DFT results

Measurements on Mg(OH)2 (P-3m1) find a formation enthalpy of -924.8 kJ/mol (298.15 K, assessed experimental reference value). According to RPBE, brucite (MDH) (remark: it relaxed far from the starting structure) has a formation enthalpy of -1.60 eV atom⁻¹. At the HSE level, Ga1 Nb4 S8 (space group #216) shows a formation enthalpy of -1.16 eV atom⁻¹. In the lab, KBH4 (crystalline, Fm-3m) shows a formation enthalpy of -228.8 kJ/mol (powder, 298.15 K). According to HSE, beta-potassium tetrahydridoborate has a formation enthalpy of -0.42 eV atom⁻¹. At the r²SCAN level, α-VIr (space group #65) shows a formation enthalpy of -0.61 eV atom⁻¹.